Computed values

[r²SCAN0] CsCl-type iron monoaluminide (remark: in its own antiferromagnetic order): magnetic moment = 0.00 μB/atom
[revPBE] nickel thiophosphate (NiPS3) (space group C2/m, no. 12) (remark: it relaxed far from the starting structure; in its own antiferromagnetic order): magnetic moment = 0.00 μB/atom
[LDA] hexagonal Laves phase Os2Y: magnetic moment = 0.00 μB/atom
[vdW-DF2] FeB-type manganese monoboride (space group Pnma, no. 62): magnetic moment = 0.94 μB/atom [lab value: saturation moment per atom 0.96 μB]
[PBE0] inverse Heusler CoFe2Si (remark: in its own antiferromagnetic order): magnetic moment = 0.00 μB/atom [lab value: saturation moment per atom 1.3 μB (polycrystal, 1.8 K, SQUID magnetometry)]
[r²SCAN+rVV10] orthorhombic lanthanum orthoferrite (remark: in its own antiferromagnetic order): magnetic moment = 0.00 μB/atom [lab value: saturation moment per atom 0.0088 μB (orthorhombic perovskite, single crystal, in a saturating field, weak ferromagnetic moment of canted antiferromagnet)]
[r²SCAN+D4] A15 IrCr3 (remark: in its own antiferromagnetic order): magnetic moment = 0.00 μB/atom
[r²SCANh] CsCl-type IrLu: magnetic moment = 0.06 μB/atom
[HSEsol] B2 RhHf: magnetic moment = 0.17 μB/atom
[LDA] GaTi2 (space group P63/mmc, no. 194): magnetic moment = 0.00 μB/atom
[PBE0] 2-manganese tetraphosphide (space group P-1, no. 2): magnetic moment = 0.00 μB/atom
[PBE] Pt2Ce (space group Fd-3m, no. 227) (remark: in its own antiferromagnetic order): magnetic moment = 0.00 μB/atom
[B3LYP] TmFeO3 (space group Pnma) (remark: in its own antiferromagnetic order; 4f moments left out): magnetic moment = 0.00 μB/atom
[r²SCAN+U] FeBaF4 (space group Cmc21, no. 36) (remark: in its own antiferromagnetic order): magnetic moment = 0.00 μB/atom
[r²SCAN] B2 TiCo (space group Pm-3m): magnetic moment = 0.45 μB/atom
[PBE] pyrite cobalt disulfide: magnetic moment = 0.33 μB/atom [lab value: saturation moment per atom 0.3 μB (cubic pyrite)]